Simulation summary

Mg3Sb2P4 [P-43m] was studied in MACE-MPA-0 (machine-learned potential) (remark: without LO-TO splitting), where its ω_max(Γ) equals 253 cm^-1.

Within DFT-PBEsol, ZnTe [F-43m] (remark: without LO-TO splitting) is found to have an ω_max(Γ) of 182 cm^-1. As measured, it has a highest zone-centre phonon of 177 cm⁻¹ (zinc blende, single crystal, 300 K, off-resonance Raman).

Within DFT-PBE, ordered Ga0.5Al0.5Sb [P-4m2] (at 4 GPa) (remark: without LO-TO splitting) is found to have an ω_max(Γ) of 341 cm^-1.

GaSBr [Pmmn] (-2.4% uniaxial strain along [010]) was studied in PBE+D3(BJ) (remark: without LO-TO splitting), where its ω_max(Γ) equals 366 cm^-1.